Simulation summary

MoN [I4/mmm, #139], constrained to the CrN lattice by PBEsol => calculated energy gap 0.00 eV [observed: unstrained MoN (P63mc): band gap = 0 eV (a metal, no gap)]
MgAuCsTe₂ [Cmme, #67], -1.5% equibiaxial strain in (010) by HSE06 => lattice parameter a 6.890 Å, length of lattice vector b 15.64 Å, unit-cell parameter c 6.739 Å, crystal density 5.574 g/cm3, nearest-neighbor distance averaged over all atoms 2.912 Å, shortest center-to-vertex distance in the Te coordination polyhedron 2.594 Å
RuTaN₂ [Pmma, #51] by MACE-MPA-0 (machine-learned potential) => G_Hill 98.33 GPa, polycrystalline Young's modulus (Hill) 266.5 GPa, Poisson's ratio (Voigt–Reuss–Hill average) 0.355, aggregate compressional wave velocity VP 5.893 km s⁻¹, speed of sound (shear waves, polycrystal) 2.793 km s⁻¹, ΘD (elastic) 431.3 K
Mg2AlIn3O8 [R-3m] by r2SCAN => volume 12.0 A^3/atom
MoV4 [I4/m], on the lattice of MoFe4 by r2SCAN => nearest-neighbor distance averaged over all atoms 2.506 Å, V-site bond length averaged over the 14 nearest neighbours 2.689 Å
AuAsTe₄ [C2/m, #12], uniaxially strained by +1.5% along [100], zero transverse strain by optB86b-vdW => average DOS within approximately ±0.2 eV of the Fermi level 0.508 states/eV per atom
TiSi₂C₃ [I4̄m2, #119], uniaxial strain ∥ [001]: +0.75% by LDA => E_strained − E_unstrained 0.425 meV atom⁻¹, applied uniaxial stress (σ > 0 for tension) 1.890 GPa
AlAgO₂ [P3m1, #156] by r2SCAN+D3(BJ) (remark: without LO-TO splitting) => top zone-centre optical mode 690 cm⁻¹ [observed: AlAgO2 (3-layer polytype, R-3m): highest zone-centre phonon = 711 cm⁻¹ (powder, Raman)]
AlTe [Fm3̄m, #225] by rev-vdW-DF2 => average DOS within approximately ±0.2 eV of the Fermi level 0.441 states/eV per atom, average Fermi velocity 9.933 10⁵ m/s, total energy with respect to the R3m structure 130.5 meV atom⁻¹
Ta₂AlScO₈ [Imm2, #44] by r2SCAN+D3(BJ) => volume 11.0 A^3/atom
InAl2As3 [Pmn21] by PET-OMAD-S (machine-learned potential) (remark: without LO-TO splitting) => top zone-centre optical mode 357 cm⁻¹
CuAuIrTi [Pmmm, #47] by r2SCAN+D3(BJ) => calculated energy gap 0.00 eV
CdCs₂S₂ [Ibam, #72], -1.6% equibiaxial strain in (010) by PBEsol => calculated energy gap 2.39 eV
NbPtGa [F-43m], -1% uniaxial strain along [001] by PET-OMAD-S (machine-learned potential) => E_strained − E_unstrained 0.711 meV atom⁻¹, applied uniaxial stress (σ > 0 for tension) -1.294 GPa
Ga₃Rh₃W₂VTi₃ [Imm2, #44] by r2SCAN (remark: not the ground state) => formation energy from the elements -0.38 eV atom⁻¹
Al₂BaTe₄ [Cccm, #66] by r2SCAN+D4 => hole eff. mass (directional harmonic avg.) 0.637 m_e
Mg2V2O7 [P-1], +1.6% uniaxial strain along [100] by HSE06 => calculated minimum vertical band gap 4.312 eV
Zn₂SrP₂ [I4/mmm, #139] by HSE06 => lowest q = 0 optical phonon frequency ν_opt (minus sign if imaginary) 66.96 cm⁻¹
MgGeSbAsO₈ [Cm, #8] by PBEsol (remark: doubtful) => hole eff. mass (directional harmonic avg.) 1.552 m_e
L10 FeNi, +1.5% equibiaxial strain in (110) by SevenNet-l3i5 (machine-learned potential) => lowest q = 0 optical phonon frequency ν_opt (minus sign if imaginary) 165.0 cm⁻¹
312 MAX phase Ti₃C₂Ge by HSE06 (remark: doubtful: it includes the strain energy of another functional's geometry) => formation energy from the elements -1.00 eV atom⁻¹
Cd2Zn2STe2Se [Pm] by PBEsol => bulk elastic modulus 52 GPa
Al₃P₂As [I4̄m2, #119], at 2 GPa by r2SCAN => relative volume variation -2.196 %
LaHS₂ [P2₁/m, #11], uniaxial strain ∥ [100]: -3% by PBEsol+D3 => E_strained − E_unstrained 4.468 meV atom⁻¹, applied uniaxial stress (σ > 0 for tension) -2.172 GPa